When LaNi2Si2 (#139) is calculated with DFT (PBEsol), the mean atomic volume is 15.9 Å³/atom.
We ran SevenNet-0 (machine-learned potential) on NbMoVCrC2 (#99) and found that its mean atomic volume is 11.4 Å³/atom.
When Sn2SbAs5 (Fmm2) is calculated with PET-MAD-S 1.6 (machine-learned potential), the mean atomic volume is 24.1 Å³/atom.
When SrZn2AlGe (#107) is calculated with PET-OMAD-S (machine-learned potential), the mean atomic volume is 19.9 Å³/atom.
When BiSb3S6 (#8) is calculated with DFT-LDA, the mean atomic volume is 24.0 Å³/atom.
We ran r2SCAN meta-GGA on magnesium selenide (MgSe) (#59) and found that its mean atomic volume is 28.0 Å³/atom.
When InSbTe2Se (#11) is calculated with r2SCAN+D3(BJ), the mean atomic volume is 34.0 Å³/atom.
We ran HSE06 hybrid DFT on vanadium monoselenide (VSe) (#194) (+2% [0001] uniaxial strain) (remark: not the ground state) and found that its mean atomic volume is 19.6 Å³/atom. When unstrained VSe (P63/mmc) is measured, the volume is 16.59 Å³/atom (diffraction).